Simulation summary

Within PBE+D3, β-trisilicon tetranitride (P63/m) is found to have a calculated electronic band gap of 4.32 eV. Measurements on Si3N4 (amorphous) find a band gap of 5.0 eV (stoichiometric). Within DFT-PBE, InGaAlP3 (Imm2) (+3% biaxial strain in the (001) plane, other dimensions held) is found to have an effective mass of electrons of 0.09 m_0. Within PET-OMat-S (machine-learned potential), In7AlP6Sb2 (Pm) (remark: without LO-TO splitting) is found to have a highest optical phonon frequency at Γ of 382 cm⁻¹. Li2WFe3O8 (Cc) was studied in PBE+U, where its atomic volume equals 11.0 Å³ per atom. Within DFT-PBE, TaNb3C4 (Pmm2) is found to have an electronic density of states near the Fermi level (within about 0.4 eV) of 0.226 states/eV per atom. Ba2FeNbO6 (Amm2) (+1.6% biaxial strain in the (001) plane) was studied in SevenNet-0 (machine-learned potential), where its elastic strain energy equals 5.284 meV per atom and its half-trace of the in-plane stress tensor (compression negative) equals 3.643 GPa. WMoSe4 (P-6m2) (+1.6% biaxial strain in the (0001) plane, other dimensions held) was studied in rev-vdW-DF2, where its wavenumber of the lowest-lying optical phonon at the Brillouin zone centre (negative if imaginary) equals 22.58 cm⁻¹. 1T-titanium disulphide ((0001) in-plane biaxial strain of +2%, no out-of-plane cell relaxation) was studied in DFT (LDA), where its wavenumber of the lowest-lying optical phonon at the Brillouin zone centre (negative if imaginary) equals 158.1 cm⁻¹. ScGaO3 (P63/mmc) was studied in MACE-MPA-0 (machine-learned potential), where its energy per atom referenced to the R3c structure equals -38.52 meV per atom. Within DFT (LDA), Cu2NiPbS4 (I-4) (ε_[001] = -1.6%, uniaxial) is found to have an electronic density of states near the Fermi level (within about 0.2 eV) of 0.637 states/eV per atom. LiBaGaF6 (P312) was studied in PET-MAD-S 1.6 (machine-learned potential), where its energy relative to the P-31c ordering equals 0.135 meV per atom. SrAuBi (P63/mmc) ((10-10)-plane biaxial strain: +1%) was studied in DFT-PBE, where its atomic volume equals 31.2 Å³ per atom. When unstrained SrAuBi (P63/mmc) is measured, the volume is 28.80 Å³/atom (diffraction).